Simulation summary

trigonal HfZrS₄ (P3̄m1) | PBE+D3(BJ) (remark: without LO-TO splitting) | highest Γ-point phonon frequency 352 cm-1
tetragonal WMoO₆ (P4/mmm), at 6 GPa | PET-OMat-S (machine-learned potential) (remark: without LO-TO splitting) | highest Γ-point phonon frequency 993 cm-1
tetragonal CoNiSi₄ (P4/mmm), at 3 GPa | GFN1-xTB (tight binding) (remark: without LO-TO splitting) | highest Γ-point phonon frequency 372 cm-1
rhombohedral Ga₈P₃NAs₄ (R3m) | GFN1-xTB (tight binding) (remark: without LO-TO splitting) | highest Γ-point phonon frequency 333 cm-1
hexagonal KCaCO₃F (P6̄m2), at the lattice parameters of KSrCO₃F | r²SCAN (remark: without LO-TO splitting) | highest Γ-point phonon frequency 1440 cm-1
HgZnSeTe (R3m) | SevenNet-l3i5+D3(BJ) (machine-learned potential) (remark: without LO-TO splitting) | highest Γ-point phonon frequency 200 cm-1
tetragonal CdZn₂Te₃ (I4̄m2), strained +4.5% in shear between [001] and [110] | PET-MAD-S 1.6 (machine-learned potential) (remark: without LO-TO splitting) | highest Γ-point phonon frequency 185 cm-1
rock salt indium nitride (Fm3̄m) | r²SCAN (remark: without LO-TO splitting) | highest Γ-point phonon frequency 288 cm-1; vs measured: InN (F-43m): highest zone-centre phonon = 457 cm⁻¹ (film, Raman scattering)
rhombohedral Ag₂BiSbO₆ (R3) | MACE-MPA-0 (machine-learned potential) (remark: doubtful: it relaxed to a cell whose proportions differ from the given one's by over 8%; without LO-TO splitting) | highest Γ-point phonon frequency 538 cm-1
tetragonal PtPdNi₂ (I4̄m2) | PET-OMat-S (machine-learned potential) (remark: without LO-TO splitting) | highest Γ-point phonon frequency 228 cm-1
Ru (ruthenium), ε_biax = +1.5% in the (0001) plane | optB86b-vdW (remark: without LO-TO splitting) | highest Γ-point phonon frequency 263 cm-1
monoclinic WSMoO₉ (P2/m) | PET-OMat-S (machine-learned potential) (remark: without LO-TO splitting) | highest Γ-point phonon frequency 884 cm-1
cubic LiPdGa₂ (Fm3̄m) | MACE-MPA-0 (machine-learned potential) (remark: without LO-TO splitting) | highest Γ-point phonon frequency 323 cm-1
CuHfTiAs3 (Pmm2) | PET-OMat-S (machine-learned potential) (remark: without LO-TO splitting) | highest Γ-point phonon frequency 249 cm-1
orthorhombic TiVSi₄ (Amm2) | SevenNet-0 (machine-learned potential) (remark: without LO-TO splitting) | highest Γ-point phonon frequency 364 cm-1
trigonal ScYO₃ (P3m1) | GGA-PBE (remark: without LO-TO splitting) | highest Γ-point phonon frequency 543 cm-1
cubic PbHF (F4̄3m) | GGA-PBE (remark: doubtful; without LO-TO splitting) | highest Γ-point phonon frequency 603 cm-1
tetragonal TiNbCN (P4/mmm), at the lattice parameters of HfNbCN | r²SCAN (remark: without LO-TO splitting) | highest Γ-point phonon frequency 506 cm-1
SnCdSe2 (P4/mmm) | r²SCAN (remark: without LO-TO splitting) | highest Γ-point phonon frequency 123 cm-1
monoclinic Ta₂TiVGe₄ (P2/m) | PET-OMat-S (machine-learned potential) (remark: without LO-TO splitting) | highest Γ-point phonon frequency 285 cm-1
ZrSnS₂Se₂, 2D sheet | GGA-PBE (remark: without LO-TO splitting) | highest Γ-point phonon frequency 307 cm-1
rhombohedral InAl₅N₆ (R3) | GGA-PBEsol (remark: without LO-TO splitting) | highest Γ-point phonon frequency 737 cm-1
trigonal HgHfCO (P3m1) | MACE-MPA-0 (machine-learned potential) (remark: without LO-TO splitting) | highest Γ-point phonon frequency 508 cm-1
trigonal Co₂PCl (P3m1) | PET-OMat-S (machine-learned potential) (remark: without LO-TO splitting) | highest Γ-point phonon frequency 428 cm-1